Computed values

SmAgS2 (R-3m, no. 166)
functional: r2SCAN meta-GGA
ε_elec from r2SCAN: 7.22

InSe (Pnnm, no. 58)
functional: r2SCAN meta-GGA
ε_elec from r2SCAN: 10.73
measured: InSe (R3m): electronic permittivity 7.4 (in the basal plane)

AlSbSe3 (Cmc21, no. 36)
functional: r2SCAN meta-GGA
ε_elec from r2SCAN: 8.32

AgTcO4 (Pmn21, no. 31)
functional: r2SCAN meta-GGA
ε_elec from r2SCAN: 4.37